{"compound": "rhombohedral Tl2O", "space_group": "R-3m, no. 166", "experiment": "a = 3.516, c = 37.84 Å (anti-CdI2 polytype, rhombohedral)", "method": "vdW-DF3-opt2", "lattice parameter a [Å]": 3.554, "lattice constant c [Å]": 38.276}
{"compound": "rhombohedral Ca2N", "space_group": "R-3m, no. 166", "experiment": "a = 3.62 Å", "method": "r2SCAN+rVV10", "lattice parameter a [Å]": 3.580, "lattice constant c [Å]": 19.207}
{"compound": "Na2Ti6O13", "space_group": "C2/m", "method": "r2SCAN+D4", "lattice parameter a [Å]": 15.052, "cell parameter along the b axis [Å]": 3.720, "lattice constant c [Å]": 9.186, "crystallographic angle β [degrees]": 98.85}
{"compound": "rhombohedral GaF3", "experiment": "a = 5.012, c = 12.99 Å (293 K, diffraction)", "method": "HSE", "lattice parameter a [Å]": 5.091, "lattice constant c [Å]": 13.095}